Calculated properties

Compound & Symmetry & System & Theory & Result & lab value \\
\hline
CdCl2-type NiI2 & - & - & vdW-DF3-opt2 & calculated least direct gap 0.48 eV & NiI2 (P-3m1): band gap 1.76 eV (film, 2 layers, 2 K, scanning tunnelling spectroscopy) \\
monoclinic KAsSe2 & Cc & geometry: r2SCAN-rVV10 & HSE06 with spin-orbit coupling & calculated least direct gap 2.33 eV & - \\
FeSi-type PtAl & - & r2SCAN-optimized structure & RPA & formation energy -1.09 eV per atom & formation enthalpy -199.9 kJ/mol, or -1.036 eV/atom (quoted from the de Boer and Pretorius compilations) \\
orthorhombic Cr2SiO4 & Fddd & - & r²SCAN+U, at 300 K with vibrations & volume 11.1 Å³ per atom & volume 10.89 Å³/atom (diffraction) \\
Ba(IO3)2·H2O & C2/c & - & optB86b-vdW & formation energy -1.16 eV per atom & formation enthalpy -1337 kJ/mol for Ba(IO3)2(H2O), or -1.155 eV/atom (monoclinic, 298 K) \\
orthorhombic Rh2S3 & Pbcn & - & HSE & lattice constant a 8.441 Å; lattice constant b 5.969 Å; lattice constant c 6.132 Å & a = 8.462, b = 5.985, c = 6.138 Å (diffraction, on the paper's own axes) \\
cubic TiFe & Pm-3m & - & PBE+D3 & elastic constant C33 415 GPa; elastic constant C44 84.0 GPa; elastic constant C66 84.0 GPa & C44 74.9 GPa (B2 (CsCl type), ultrasonic resonance and velocity) \\
hexagonal TiB2 & - & - & vdW-DF3-opt2 & lattice constant a 3.022 Å; lattice constant c 3.210 Å & a = 3.032, c = 3.231 Å (hexagonal) \\
cubic diamond (C) & - & - & r²SCAN & cohesive energy 7.50 eV per atom & cohesive energy 711 kJ/mol (diamond, 0 K) \\
L12 NbRh3 & - & - & LDA & bulk modulus 302 GPa & - \\
monoclinic Y2Mo4O15 & P21/c & - & B3LYP & volume 16.9 Å³ per atom & volume 15.79 Å³/atom (293 K, diffraction) \\
Heusler Ni2TiIn & - & - & r²SCAN+D4 & lattice constant a 6.051 Å & a = 6.098 Å (X-ray diffraction) \\
CuMnO2 & C2/m & - & r²SCAN & formation energy -1.50 eV per atom & - \\
zircon-type HoVO4 & - & - & r²SCAN+D4 & isotropic shear modulus 56.6 GPa; isotropic Young's modulus 151 GPa; isotropic Poisson's ratio 0.333; elastic constant C11 276 GPa; elastic constant C12 54.1 GPa; elastic constant C13 93.0 GPa & C11 246.4 GPa \\
SeO2 & P42/mbc & - & rVV10 & lattice constant a 8.378 Å; lattice constant c 5.186 Å & a = 8.322, c = 5.054 Å (139 K, diffraction) \\
tiemannite (HgSe) & - & - & AM05 & lattice constant a 6.158 Å & a = 6.084 Å (cubic) \\
Li3Al2 & R-3m & - & revPBE & formation energy -0.18 eV per atom & - \\
hexagonal Y5Pb3 & P63/mcm & - & BEEF-vdW & formation energy -0.53 eV per atom & formation enthalpy -518.4 kJ/mol (high-temperature direct synthesis calorimetry) \\
calcite CaCO3 & - & - & SCAN & calculated band gap 5.79 eV & - \\
orthorhombic RbSb & P212121 & - & HSEsol & volume 41.7 Å³ per atom & volume 42.17 Å³/atom (diffraction) \\
orthorhombic BaZnOS & Cmcm & r2SCAN-optimized structure & an optimally tuned hybrid with spin-orbit coupling & calculated least direct gap 4.45 eV & - \\
cubic Ni2TaAl & Fm-3m & - & revPBE+D3 & volume 12.8 Å³ per atom & - \\
tetragonal VMoO5 & P4/n & - & LDA & volume 12.6 Å³ per atom & volume 13.30 Å³/atom (diffraction) \\
alpha-Ca & - & - & r²SCANh & Debye temperature 242 K & Debye temperature 230 K (compiled low-temperature limit) \\